| formula | symmetry | system | expt. | functional | average volume per atom [Å³/atom] |
|---|---|---|---|---|---|
| Sn4S7Se | Pm | -1.5% uniaxial strain along [100] | - | SevenNet-l3i5+D3(BJ) (machine-learned potential) | 23.2 |
| LaAgTi$_2$O$_6$ | #123 | +2.4% biaxial strain parallel to (001) | - | MACE-MPA-0+D3(BJ) (machine-learned potential) | 12.2 |
| zinc-blende SiGe | - | - | - | rev-vdW-DF2 | 22.0 |
| ScCu2InO4 | P-3m1 | -3% biaxial strain in the (0001) plane | - | r2SCAN | 12.7 |
| CrFeCo$_2$N$_4$ | #8 | -0.5% biaxial strain parallel to (001) | - | PBEsol | 9.3 |
| Ba2Pd4PSi3 | P4mm | - | - | PET-OMat-S (machine-learned potential) | 20.2 |
| Cs$_2$FBr | #127 | - | - | SevenNet-0 (machine-learned potential) | 37.8 |
| InAlO3 | R3c | +0.5% biaxial strain in the (11-20) plane | - | MACE-MPA-0+D3(BJ) (machine-learned potential) | 10.4 |
| AuCu$_3$Sn$_4$ | #12 | - | - | PBEsol | 19.6 |
| AuCdSb | #216 | +2.4% uniaxial deformation along [001] | - | PET-OMat-S (machine-learned potential) | 25.1 |
| SnSi$_2$CGe$_2$ | #156 | - | - | PBEsol | 19.5 |
| TaInF$_5$ | #71 | - | - | LDA | 18.0 |
| ilmenite MgTiO$_3$ | - | - | volume 10.25 Å³/atom (diffraction) | revPBE | 10.8 |
| GaSi$_2$ | #164 | - | - | MACE-MPA-0 (machine-learned potential) | 16.1 |
| Ge5Si | P3m1 | +2% biaxial strain in the (0001) plane | - | GFN1-xTB (tight binding) | 24.6 |
| Sb | Pm-3m | - | volume 31.55 Å³/atom (diffraction) | WC | 28.8 |
| zinc-blende CdTe | #216 | +1% biaxial strain parallel to (111) | unstrained CdTe (F-43m): volume 34.01 Å³/atom (diffraction) | PET-MAD-S 1.6+D3(BJ) (machine-learned potential) | 34.9 |
| Y$_4$AsO$_4$Cl | #10 | -1% uniaxial deformation along [010] | - | r2SCAN | 17.1 |
| InGa$_3$Se$_3$S | #156 | at 2 GPa | - | PBE+D3(BJ) | 23.4 |
| wurtzite AlAs | #186 | - | AlAs (F-43m): volume 22.67 Å³/atom (diffraction) | GFN1-xTB (tight binding) | 21.7 |
| Sr$_2$TiN$_2$Br$_2$ | #139 | at 20 GPa | - | PBE+rVV10L | 16.2 |
| trilayer nickelate La$_4$Ni$_3$O$_8$ | - | - | volume 13.72 Å³/atom (diffraction) | PBE | 13.8 |
| MgGeAs$_2$ | #156 | - | - | r2SCAN | 25.2 |
| BaSnNb2O6 | P4/mmm | - | - | MACE-MPA-0 (machine-learned potential) | 14.1 |